DFT results

At the revM06 level, LiTlC (F-43m, no. 216) shows a calculated smallest direct gap of 0.670 eV.

According to PBEsol, Sr2ScTaO6 (R-3) has a calculated smallest direct gap of 3.598 eV.

At the HSE06 level, SrPdO3 (C2/m, no. 12) shows a calculated smallest direct gap of 3.440 eV.

At the r2SCAN+D3(BJ) level, Te2As2S (R-3m) (at 4 GPa) shows a calculated smallest direct gap of 0.567 eV.

According to HSE06, Sc2SeTe2 (R-3m, no. 166) has a calculated smallest direct gap of 1.753 eV.

At the PBE0 level, Ruddlesden-Popper Ba2ZrO4 (I4/mmm, no. 139) shows a calculated smallest direct gap of 5.538 eV.

According to DD-RSH-CAM, Cs2TeCl4I2 (I4/mmm, no. 139) (under an applied pressure of 1.5 GPa) has a calculated smallest direct gap of 3.003 eV.

When YVO4 (I41/amd) is measured, the band gap is 3.8 eV. According to HSE06, yttrium orthovanadate (Cmcm, no. 63) has a calculated smallest direct gap of 4.889 eV.

According to PBEsol, CsSeO4 (P-1, no. 2) has a calculated smallest direct gap of 3.401 eV.

As measured, Zn2GeO4 (R-3) has a band gap of 4.9 eV (300 K). According to HSE06, Zn2GeO4 (Imma) has a calculated smallest direct gap of 3.100 eV.

Experimentally, unstrained BaO (NaCl type, Fm-3m) has a smallest direct gap of 3.98 eV (single crystal, 2 K, direct gap at X point). At the WC level, NiAs-type barium oxide (P6_3/mmc, no. 194) (+2% biaxial strain parallel to (10-10)) shows a calculated smallest direct gap of 2.455 eV.

At the HSE06 level, ordered Na0.5Li0.5BeBi (P-3m1, no. 164) shows a calculated smallest direct gap of 1.073 eV.

According to LDA, ordered Cs0.5K0.5HI2 (I422, no. 97) has a calculated smallest direct gap of 3.713 eV.

In experiments on GaAl2N3 (alloy, P63mc), the band gap is 4.87 eV (film, optical transmittance and reflectance). At the DD-PBE0 level, GaAl2N3 (Imm2, no. 44) shows a calculated smallest direct gap of 5.045 eV.

According to GW (G0W0 from HSE06), SrCa2F6 (P-31m, no. 162) has a calculated smallest direct gap of 11.00 eV.

According to HSE06, ordered In0.25Al0.75P0.5As0.5 (R3m, no. 160) has a calculated smallest direct gap of 2.507 eV.

As measured, unstrained ZnSnP2 (I-42d) has a band gap of 1.68 eV. At the PBEsol level, chalcopyrite ZnSnP2 (I-42d) (-0.8% uniaxial strain along [001]) shows a calculated smallest direct gap of 0.791 eV.

According to mBEEF, alpha-germanium telluride (R3m, no. 160) (under an applied pressure of 1.5 GPa) has a calculated smallest direct gap of 0.404 eV.

According to B3PW91, ordered In0.5Al0.5Sb (R3m, no. 160) (-0.75% biaxial strain parallel to (0001)) has a calculated smallest direct gap of 1.390 eV.

At the r2SCAN level, ordered Sc0.5In0.5N (R-3m, no. 166) (+0.75% biaxial strain parallel to (0001)) shows a calculated smallest direct gap of 1.942 eV.

At the HSE06 level, Au2SnSSe2 (Cmc2_1, no. 36) (keeping the Ag2SnSSe2 lattice) shows a calculated smallest direct gap of 0.403 eV.

According to TM, HfTiSe4 (P2/m) (+2% biaxial strain in the (100) plane, other dimensions held) (remark: doubtful: the gap is so narrow that the bands may be crossed or inverted) has a calculated smallest direct gap of 0.215 eV.

At the rVV10 level, ordered Mg0.5Cd0.5O (R3m, no. 160) (+2.4% biaxial strain parallel to (0001)) shows a calculated smallest direct gap of 0.638 eV.

When SrTe (Fm-3m) is measured, the smallest direct gap is 3.6 eV (optical spectroscopy). At the evGW@r2SCAN level, strontium telluride (P6_3/mmc, no. 194) shows a calculated smallest direct gap of 3.991 eV.